* Sc3ZrSb2 (P-4m2), neutral Zr-on-Sc antisite (5-fold site), 24-atom cell, from the pure elements: vdW-DF3-opt2 (remark: doubtful: it includes the strain energy of another functional's geometry) formation energy 0.49 eV
* NbCu2 (I4/mmm), (100) surface, 4.1 Å film: r2SCAN+SOC surface energy 2.22 J/m²
* Zr3SiGe2 (C2/c): DFT-LDA density of states within about 0.4 eV of the Fermi level 0.373 states/eV per atom
* TaPd3 (P63/mmc): DFT (PBEsol) formation energy -0.49 eV per atom [experimental value: TaPd3 (I4/mmm): formation enthalpy -0.3742 eV/atom (direct synthesis calorimetry at 1473 K)]
* sodium monouranate (Na2UO4) (Pbam), (100) surface plane, 5.7 Å film: HISS+SOC computed smallest direct gap 4.741 eV
* AuAg3In (R3m), Mg_In center, 1 in 7: MACE-MPA-0 (machine-learned potential) substitution energy -0.68 eV
* CsSe3 (P-1): evGW@r2SCAN computed band gap 2.92 eV
* vanadium(IV) oxyfluoride (VOF2) (P21/c): DFT (PBEsol) density of states within about 0.4 eV of the Fermi level 0.324 states/eV per atom, spin polarisation near the Fermi level 95.38 %, largest spin moment on one atom 0.778 μB
* half-Heusler lithium zinc arsenide (F-43m), neutral As_i center, 48-atom cell: rev-vdW-DF2 net spin moment of the cell 0.926 μB, largest spin moment on one atom 0.140 μB
* ordered Hg0.5Zn0.5S0.75Te0.25 (Pm): r2SCAN+SOC computed gap between filled and empty levels 0.019 eV
* Ta5VPt2 (P-4m2), Cu_Pt center, 1 in 8: r2SCAN meta-GGA lattice constant a 5.127 Å, lattice constant c 5.063 Å, mean distance from the doped site to its 12 nearest neighbours 2.823 Å, change in volume per atom -0.566 %
* Cd3PI3 (Pm), Ag_Cd center (site 2 of 3), 1 in 12: DFT (PBEsol) net spin moment of the cell 0.958 μB, largest spin moment on one atom 0.245 μB